{"formula": "Zr6Rh5Ir", "sg": "Immm", "xc": "r²SCAN", "volume [A^3/atom]": 17.7}
{"formula": "Sr2Ca6Ni", "sg": "Fm-3m", "xc": "r²SCAN", "reflectance at a wavelength of 450 nm [%]": 60, "reflectance at a wavelength of 550 nm [%]": 69, "reflectance at a wavelength of 633 nm [%]": 68, "reflectance at a wavelength of 650 nm [%]": 68}
{"formula": "Tl5SbS6", "sg": "C2/m", "xc": "r2SCAN+rVV10", "Tl 6s orbital occupancy per atom": 1.6, "occupied Tl 6s band center relative to the valence band maximum [eV]": -5.36, "Tl 6p orbital occupancy per atom": 1.2, "Sb 5s orbital occupancy per atom": 1.9, "occupied Sb 5s band center relative to the valence band maximum [eV]": -8.06, "Sb 5p orbital occupancy per atom": 2.3}
{"formula": "Ta2PtSe6", "sg": "C2/m", "xc": "r2SCAN+rVV10", "DOS at the Fermi level [per eV per atom]": 0.31}
{"formula": "Ag3Sc3ZrS8", "sg": "R-3m", "xc": "r²SCAN", "slope of Eg versus pressure [meV/GPa]": -42.5, "calculated volumetric deformation potential of the energy gap [eV]": 2.72, "calculated volume deformation potential of the minimum direct band gap [eV]": 2.50, "modulus of hydrostatic compression [GPa]": 64.1}
{"formula": "CsCeZn2Br8", "sg": "R-3", "xc": "r2SCAN+U", "energy above the ground-state hull [meV atom⁻¹]": 37, "crystal density [g cm⁻³]": 4.17}
{"formula": "Sr6AmO8", "sg": "Fm-3m", "xc": "HSE06", "calculated band-gap energy [eV]": 2.54}
{"formula": "Ca2ScVO6", "sg": "P21/c", "xc": "r²SCAN", "Pugh's ductility index (B/G)": 1.79, "compressional wave velocity [km/s]": 8.76, "sound velocity vT (shear mode) [km/s]": 4.96, "average acoustic velocity [km/s]": 5.51, "Debye temp. [K]": 730, "minimum lattice thermal conductivity [W/m-K]": 2.1}
{"formula": "C8H8AgF3N4O3S", "sg": "P-1", "xc": "r2SCAN+rVV10", "second-order elastic constant C11 [GPa]": 24.9, "second-order elastic constant C12 [GPa]": 12.3, "second-order elastic constant C13 [GPa]": 12.0, "second-order elastic constant C22 [GPa]": 20.7, "second-order elastic constant C23 [GPa]": 14.3, "second-order elastic constant C33 [GPa]": 47.9}
{"formula": "CaLa3Se4", "sg": "Pm-3m", "xc": "r2SCAN+rVV10", "reflectance at a wavelength of 450 nm [%]": 8, "reflectance at a wavelength of 550 nm [%]": 18, "reflectance at a wavelength of 633 nm [%]": 22, "reflectance at a wavelength of 650 nm [%]": 24}
{"formula": "V2Pd4Pt3", "sg": "C2/m", "xc": "r²SCAN", "resistivity–mean free path product along the worst axis [×10⁻¹⁶ Ω m²]": 28.1}
{"formula": "Ti4ZnSi7", "sg": "I-4m2", "xc": "r²SCAN", "shear modulus [GPa]": 108, "modulus of elasticity in tension [GPa]": 255, "Poisson's ratio ν": 0.18, "crystal density [g cm⁻³]": 4.38, "modulus of hydrostatic compression [GPa]": 132, "universal anisotropy factor AU": 0.40}
{"formula": "VTe2", "sg": "R3m", "xc": "r2SCAN+rVV10", "nearest-neighbour bond length d(V–Te) [Å]": 2.71}
{"formula": "SbP2O7", "sg": "Pna21", "xc": "r²SCAN", "volume [A^3/atom]": 13.2, "measured": "SbP2O7 (P21/c): volume = 13.17 Å³/atom (diffraction)"}
{"formula": "TiRhGa", "sg": "P63/mmc", "xc": "r²SCAN", "volume [A^3/atom]": 14.5}
{"formula": "ZrNi", "sg": "Pmma", "xc": "r²SCAN", "average Bader volume of Zr [Å³]": 14.9, "average Bader volume of Ni [Å³]": 18.1}